Calculated properties

[DFT-PBE] cesium lithium tungstate (CsLiWO4) (P63): magnetic moment = 0.00 μB/atom
[DFT-r2SCAN] Bi2Al2Cr2O9 (P2) (remark: the magnetic order is undecided): largest atomic moment = 2.33 μB, magnetisation = 0.00 T, lead of parallel spins over the best other order = -33 meV per magnetic atom
[DFT-r2SCAN] LaAuZnGe (Amm2): shear modulus = 38 GPa, Young's modulus = 100 GPa
[DFT-PBE] Li3Mg3GaGe2 (P-62m): magnetic moment = 0.00 μB/atom
[DFT-PBE] LiFeRh2 (Fm-3m): volume = 12.8 Å³/atom
[DFT-r2SCAN] PtSnTe (P213): shear modulus = 61 GPa, Young's modulus = 153 GPa
[DFT-PBE] KCuTe (P63/mmc): density = 4.29 g/cm³, cohesive energy = 2.87 eV/atom
[r2SCAN+U] RbCrF3 (C2/c): volume = 15.3 Å³/atom
[r2SCAN+rVV10] strontium iodide (SrI2) (P63/m): volume = 49.6 Å³/atom [observed: SrI2 (Pbca): volume 41.45 Å³/atom (diffraction)]
[DFT-r2SCAN] MAX-phase V2GaN: formation energy = -0.86 eV/atom
[DFT-r2SCAN] Rb2KInF6 (Fm-3m): magnetic moment = 0.00 μB/atom
[DFT-r2SCAN] Ti2Cu3Al (P63/mmc), no spin: formation energy = -0.21 eV/atom